First-principles data

Compound; Space group; Case; Functional; Remark; Magnetization M [Bohr magnetons per atom]; experiment
Heusler HfCo₂Ga; -; -; HSE12; -; 0.79; saturation moment per atom = 0.15 μB
Ta₂Mn; I4/mcm, No. 140; -; HSE06; -; 0.55; -
HfMnRu2; P4/mmm; -; AM05; -; 0.84; -
BaIrPdO₆; P312, No. 149; -2.4% (0001) biaxial strain, out-of-plane dimension fixed; MS1; -; 0.33; -
cubic strontium ferrate(IV); -; +4.5% [001] uniaxial strain, lateral dimensions fixed; PBEsol; -; 0.69; unstrained SrFeO3 (Pm-3m): saturation moment per atom = 0.7 μB (in a saturating field, 4 K, pulsed-field magnetization along [111])
Heusler FeCo₂Ge; Fm-3m, No. 225; -1.2% [110] uniaxial strain; PBEsol; -; 1.34; unstrained FeCo2Ge (Heusler, Fm-3m): saturation moment per atom = 1.48 μB
TiAg₃; P6₃/mmc, No. 194; +1% biaxial strain parallel to (0001); PBEsol; -; 0.23; -
CeAu₂Al; Fm-3m, No. 225; in the CeAu₂In lattice; r²SCAN; -; 0.26; -
NbRuCo₂; P4/mmm, No. 123; in the VRuCo₂ lattice; LDA (VWN); -; 0.00; -
CrTiTaC₃; Imm2, No. 44; -; r²SCAN; -; 0.39; -
GdScO2; R-3m; at 4 GPa; LDA+U+SOC; -; 1.74; -
Cu₃AlNi₂O₆; C2/m, No. 12; -; PBEsol+U; -; 0.17; -
NbVBr₆; I4/mmm, No. 139; -; HSE06; -; 0.00; -
Fe₂P₂O₇ (ferrous pyrophosphate); C2/m, No. 12; -; r2SCANh; -; 0.73; -
NiPSe₃ (nickel phosphorus triselenide); C2/m, No. 12; +3.6% biaxial strain parallel to (001); optB86b-vdW; not the ground state; 0.33; -
HfMnAuRh; F-43m, No. 216; -; r²SCAN; -; 1.17; -
CoGa2Se4; I-42m; -1.5% biaxial strain in the (001) plane; HSE06; -; 0.00; -
V₂FePd₅; I4/mmm, No. 139; in the Co₂FePd₅ lattice; WC; -; 0.46; -
B19 TiAu; Pmma, No. 51; +0.5% biaxial strain parallel to (001); r²SCAN; -; 0.58; -
TaCo₃Zn₂; P4/mmm, No. 123; -; LDA; -; 0.00; -
Zr₂Ti₂CoIrSi₄; C222, No. 21; -; BEEF-vdW; -; 0.14; -
CoPdCu₂In; P3m1, No. 156; -; AM05; not the ground state; 0.30; -
L21 NbCo₂Al; -; +1.5% [001]/[110] shear strain; r²SCAN; -; 0.50; unstrained NbCo2Al (L2_1, Fm-3m): saturation moment per atom = 0.338 μB
CrTiSi3C5; P3m1; +1% biaxial strain in the (0001) plane; r²SCAN; -; 0.20; -
NbW₃TiC₅; P3m1, No. 156; -; r²SCAN; -; 0.04; -
ScMnPt₂; I4/mmm, No. 139; -; PBEsol; -; 1.05; -
MnRu₄Ga₃; R-3m, No. 166; -; PBEsol; not the ground state; 0.28; -
ZrV₂O₄; Imma, No. 74; in the TiV₂O₄ lattice; optPBE-vdW; -; 0.00; -
NiIr3Co4; C222; -; HSE06; doubtful: the cell isn't fully relaxed; 1.35; -
ZrIrCoAl; F-43m, No. 216; -; LDA; -; 0.20; -
Ta₂AlCo₅; C222, No. 21; +1.2% [100] uniaxial strain; PBEsol; -; 0.21; -
NbVIr₂O₈; Immm, No. 71; -; HSE06; -; 0.00; -